Compound	Space group	Method	Result	experimental value
PbTeO3	R3m	HSE06 with spin-orbit coupling	HSE06 band gap including spin-orbit coupling 2.47 eV; HSE06 spin splitting at the valence band maximum 23 meV; HSE06 valence-band-edge Rashba constant 0.43 eV Å; HSE06 VB-edge uniaxial spin fraction 50 %; HSE06 overall share of valence-band-edge spins along a single axis 50 %; HSE06 spin splitting at the conduction band minimum 6 meV	-
Hg7Ga2H2Te9	Amm2	HSE06 with spin-orbit coupling	HSE06 band gap including spin-orbit coupling 0.44 eV; HSE06 spin splitting at the valence band maximum 29 meV; HSE06 valence-band-edge Rashba constant 1.37 eV Å; HSE06 VB-edge uniaxial spin fraction 100 %; HSE06 overall share of valence-band-edge spins along a single axis 99 %; HSE06 spin splitting at the conduction band minimum 16 meV	-
Ba2BiInSe5	Cmc21	HSE06 with spin-orbit coupling	HSE06 band gap including spin-orbit coupling 1.66 eV; HSE06 spin splitting at the valence band maximum 27 meV; HSE06 spin splitting at the conduction band minimum 4 meV; HSE06 conduction-band-edge Rashba constant 0.32 eV Å; fraction of the CBM spin texture along a single axis (HSE06) 69 %; overall uniaxial spin fraction at the conduction band minimum in HSE06 69 %	optical gap = 1.4 eV (powder, 298 K, diffuse reflectance)
K2Zn2SbP	Pmm2	HSE06 with spin-orbit coupling	HSE06 band gap including spin-orbit coupling 0.89 eV; HSE06 spin splitting at the valence band maximum 0.000 meV; HSE06 valence-band-edge Rashba constant 0.21 eV Å; HSE06 VB-edge uniaxial spin fraction 100 %; HSE06 overall share of valence-band-edge spins along a single axis 100 %; HSE06 spin splitting at the conduction band minimum 0.000 meV	-
Li2Hg2GeTe5	C2	HSE06 with spin-orbit coupling	HSE06 band gap including spin-orbit coupling 1.12 eV; split-off energy Δ0 at the valence-band maximum in HSE06 0.902 eV; HSE06 spin splitting at the valence band maximum 22 meV; HSE06 valence-band-edge Rashba constant 0.68 eV Å; HSE06 VB-edge uniaxial spin fraction 97 %; HSE06 overall share of valence-band-edge spins along a single axis 88 %	-
TlHS	Cmc21	HSE06 with spin-orbit coupling	HSE06 band gap including spin-orbit coupling 1.59 eV; HSE06 spin splitting at the valence band maximum 20 meV; HSE06 spin splitting at the conduction band minimum 59 meV; valley splitting Δv of the valence band edge at the HSE06 level 20 meV; Eg^dir − Eg (HSE06+SOC) 0.66 eV	-
LaBi2Te3I3	P31m	HSE06 with spin-orbit coupling	HSE06 band gap including spin-orbit coupling 1.37 eV; Eg^dir − Eg (HSE06+SOC) 0.05 eV	-
Li15(N3)Te7	Cm	HSE06 with spin-orbit coupling	HSE06 band gap including spin-orbit coupling 2.76 eV; HSE06 spin splitting at the valence band maximum 0.000 meV; HSE06 valence-band-edge Rashba constant 0.06 eV Å; HSE06 VB-edge uniaxial spin fraction 84 %; HSE06 overall share of valence-band-edge spins along a single axis 70 %; HSE06 spin splitting at the conduction band minimum 0.000 meV	-
Sb2Te2Se	Cm	HSE06 with spin-orbit coupling	HSE06 band gap including spin-orbit coupling 0.40 eV; HSE06 spin splitting at the valence band maximum 38 meV; HSE06 spin splitting at the conduction band minimum 1 meV; HSE06 conduction-band-edge Rashba constant 0.07 eV Å; fraction of the CBM spin texture along a single axis (HSE06) 85 %; overall uniaxial spin fraction at the conduction band minimum in HSE06 85 %	Sb2Te2Se (alloy, R-3m): band gap = 0.42 eV (98 K, FTIR)
PbLaTe2I	Pmm2	HSE06 with spin-orbit coupling	HSE06 band gap including spin-orbit coupling 0.46 eV; Eg^dir − Eg (HSE06+SOC) 0.57 eV; valley splitting Δv of the valence band edge at the HSE06 level 0.000 meV	-
Nb3SbS6	Cm	HSE06 with spin-orbit coupling	HSE06 band gap including spin-orbit coupling 0.44 eV; HSE06 spin splitting at the valence band maximum 4 meV; HSE06 spin splitting at the conduction band minimum 156 meV; valley splitting Δv of the valence band edge at the HSE06 level 0.000 meV; Eg^dir − Eg (HSE06+SOC) 0.20 eV	-